According to r2SCAN+U shifted to the HSE06 gap, triclinic CoIrO6Sr2 [P-1, No. 2] has a calculated onset above band gap of 0.22 eV, an onset of direct absorption at 10 per μm of 1.71 eV, a direct absorption at 589 nm of 43 per μm and an efficiency of an ideal solar cell 0.5 μm thick by direct absorption of 26.9 %.
According to r²SCAN, tetragonal NbPd2Pt5 [I4/mmm, No. 139] has a permittivity at 633 nm (ε1) of -11 and a permittivity at 633 nm (ε2) of 32.
According to r2SCAN shifted to the HSE06 gap, Li2NpMoO6 [R3] has a calculated onset above band gap of 0.01 eV, an onset of direct absorption at 10 per μm of 2.52 eV, a direct absorption at 589 nm of 0.00 per μm and an efficiency of an ideal solar cell 0.5 μm thick by direct absorption of 13.5 %.
At the r²SCAN level, rhombohedral Li3N3SrV [R-3, No. 148] shows a distance to the next valence band of 0.17 eV.
At the r²SCAN level, tetragonal CrRuZn2 [P4mm, No. 99] shows an energy of formation of 0.00 eV/atom.
At the r²SCAN level, triclinic FeMn2O6Sn [P1, No. 1] shows a mean spins with what they induce (Fe) of 4.75 μB.
According to r2SCAN+U, monoclinic In2O7V2 [Cm, No. 8] has an effective density of valence states at 300 K of 4.6e+19 per cm³, a distance to the next valence band of its spin of 0.07 eV and a distance to the valence top of the other spin of 2.43 eV.
According to r²SCAN, monoclinic Ag4S4Si [C2, No. 5] has a hole mass (along b) of 0.98 m_e, a hole mass (at 5° from c) of 1.1 m_e and a hole mass (at 5° from the normal to the bc plane) of 17 m_e.
At the r2SCAN+rVV10 level, monoclinic Hg2Se2U [C2/m, No. 12] shows an energy of formation of -0.81 eV/atom.
At the r2SCAN+U level, monoclinic O6Sr2UZr [P21/c, No. 14] shows an electrons per atom (filled shells, U 6d) of 1.5, a band centre from the valence band top (filled shells, U 6d) of -5.20 eV, an electrons per atom (filled shells, U 5f) of 2.8, a band centre from the valence band top (filled shells, U 5f) of -1.36 eV, an electrons per atom (filled shells, Zr 4d) of 1.8 and a band centre from the valence band top (filled shells, Zr 4d) of -5.34 eV.
At the HSE level, monoclinic ClEuHfO3 [C2/m, No. 12] shows a calculated least direct gap of 3.14 eV.
At the r2SCAN+rVV10 level, monoclinic C10H7Br5O2 [Cc, No. 9] shows a distance to the next valence band of 0.00 eV.
According to r2SCAN+rVV10, tetragonal Br6Rb2Te has a bulk modulus of 16 GPa. Experiment gives Br6Rb2Te (Fm-3m) a bulk modulus of 15.25 GPa (powder, synchrotron X-ray diffraction to 6.8 GPa).
At the r²SCAN level, Ti5NbZn6 [Immm] shows a states at the Fermi level of 0.52 per eV per atom.
According to r²SCAN, rhombohedral GaNaO6Pb2 [R3, No. 146] has a hole mass (in the ab plane) of 5.6 m_e and a hole mass (along c) of 5.7 m_e.
At the r2SCAN+rVV10 shifted to the HSE06 gap level, monoclinic C6H2KN3O7 [P21/m, No. 11] shows a calculated onset above band gap of 0.02 eV, an onset of direct absorption at 10 per μm of 2.74 eV, a direct absorption at 589 nm of 0.00 per μm and an efficiency of an ideal solar cell 0.5 μm thick by direct absorption of 9.3 %.